Simulation summary

Formula	Space group	Case	experimental value	Method	Remark	Result
Ba2SrSnO	P4/mmm	-	-	vdW-DF-cx	-	volume 29.9 Å³/atom
Ga2AlNP2	I-4m2	-3.6% biaxial strain in the (001) plane	-	rSCAN	-	volume 16.5 Å³/atom
Lu2NbVO8	I-4, tetragonal	-	-	HSE06	doubtful: the cell and its end members may not have kept one structure	energy of mixing from LuVO4 and LuNbO4 in the I41/a structure 5.529 meV/atom
Ag2LuBiTe4	P2/m, monoclinic	-	-	HSE06	-	calculated band gap 0.25 eV
rhombohedral Al4C3	-	-	band gap 2.3 eV (single crystal, optical absorption)	CAM-B3LYP	-	calculated band gap 5.46 eV
YMn2GeSi	I4mm, tetragonal	-	-	AM05	-	energy of formation -0.58 eV/atom
Ba2AuAs	R-3m, rhombohedral	-	-	DD-RSH-CAM	-	calculated band gap 1.12 eV
GeSi4	C2/m, monoclinic	-	-	GFN1-xTB (tight binding)	-	volume 22.5 Å³/atom
SrMgSSe	R3m	-	-	PBEsol	-	energy of formation -1.70 eV/atom
Zr2TiSe4Te2	C2/m, monoclinic	-	-	r2SCAN+D3(BJ)	-	density 5.606 g/cm³; mean distance to the nearest neighbour 2.667 Å; lattice constant a 14.65 Å; lattice constant b 3.762 Å; lattice constant c 9.010 Å; β of the conventional cell 107.1 °
InCuSn	F-43m, cubic	-	-	r2SCAN+rVV10	-	density of states within about 0.2 eV of the Fermi level 0.340 states/eV per atom; mean Fermi velocity 11.67 10⁵ m/s
Cu2Te2Se	C2/m, monoclinic	on the lattice of Ag2Te2Se	-	PBEsol	-	lowest optical phonon at the zone centre (negative if imaginary) -87.27 cm⁻¹
CrS	P6_3/mmc, hexagonal	on the lattice of CrSe	-	PBEsol	-	calculated band gap 0.00 eV
Ir5GaAl4	P4/mmm, tetragonal	-	-	PBEsol	without LO-TO splitting	top optical phonon 428 cm-1
W2GeSi3	C2, monoclinic	-	-	PBEsol	-	bulk modulus 220 GPa
CaZn2Ag2	I4/mmm, tetragonal	-	-	optB88-vdW	-	energy of formation -0.24 eV/atom
Cu3Ni3Sn2	Fmmm, orthorhombic	+3% biaxial strain in the (100) plane, other dimensions held	-	PET-OMat-S (machine-learned potential)	-	energy relative to the unstrained cell 20.16 meV/atom; mean in-plane stress, positive in tension 7.385 GPa
Rb2AuCuS2	C2/m	-	-	r²SCAN	-	volume 31.9 Å³/atom
SrLa2S2F4	I4/mmm, tetragonal	-	-	r²SCAN	-	calculated smallest direct gap 2.231 eV
LaCaNiCu	Amm2, orthorhombic	-	-	PBEsol	-	lowest optical phonon at the zone centre (negative if imaginary) 86.46 cm⁻¹; electron-phonon coupling constant λ 0.450; electrons' mean free path at 300 K 4.378 nm
AgBi3O6	P2/m, monoclinic	-	-	DSH	-	calculated smallest direct gap 2.101 eV
PdB	I4/mmm	-	-	BLYP	-	volume 14.2 Å³/atom
CaPtAl3	I4mm, tetragonal	-	-	vdW-DF3-opt1	-	calculated band gap 0.00 eV
HgZn4Te4S	I-4, tetragonal	-	-	PBEsol	-	density 6.183 g/cm³; mean distance to the nearest neighbour 2.507 Å; lattice constant a 9.477 Å; lattice constant c 6.007 Å; mean distance from S to its 4 nearest neighbours 2.354 Å; mean distance from Te to its 4 nearest neighbours 2.670 Å